C9H6AuClN3PS3 (P-1): calculated and measured properties

Volume: calculated: HSE06+D3 14.52 Å³/atom; rVV10 13.92 Å³/atom; r2SCAN+D4 13.98 Å³/atom; r2SCAN+rVV10 13.68 Å³/atom; r2SCAN+D3(BJ) 13.86 Å³/atom | measured: 14.03 Å³/atom (100 K, diffraction); 14.09 Å³/atom (100 K, diffraction)